Simulation summary

Compound	Space group	experimental value	Method	Remark	Cell volume per atom [Å³ per atom]
FeN$_2$	Pnnm	-	MACE-MPA-0 (machine-learned potential)	doubtful: it relaxed to a cell whose proportions differ from the given one's by over 8%	7.9
Hf$_5$CoZn$_4$	P4/mmm	-	SevenNet-l3i5 (machine-learned potential)	doubtful: it relaxed to a cell whose proportions differ from the given one's by over 8%	17.5
Sr$_5$TeSe$_4$	I4/mmm	-	DFT (PBEsol)	-	31.2
wurtzite AlN	P63mc	volume 10.43 Å³/atom (diffraction)	DFT (PBEsol)	-	10.5
Nb4Ru8LiIn3	Pm-3m	-	optPBE-vdW	-	15.9
antifluorite Mg$_2$Si	-	volume 21.34 Å³/atom (diffraction)	PET-OMat-S (machine-learned potential)	-	21.5
YZnPO	C2/m	-	DFT (PBEsol)	-	16.0
MoWTi4Al6	Cm	-	DFT (PBEsol)	-	15.4
Ba$_2$HfO$_4$	I4/mmm	-	r2SCAN meta-GGA	doubtful: two programs disagree under PBEsol	16.6
CuAl$_4$	R$\bar{3}$m	-	EAM (force field)	-	14.8
BaEu$_3$H$_4$Cl$_4$	I4mm	-	r2SCAN meta-GGA	-	19.9
Fe$_6$Co$_6$NiPt	Amm2	-	DFT (PBEsol)	-	11.2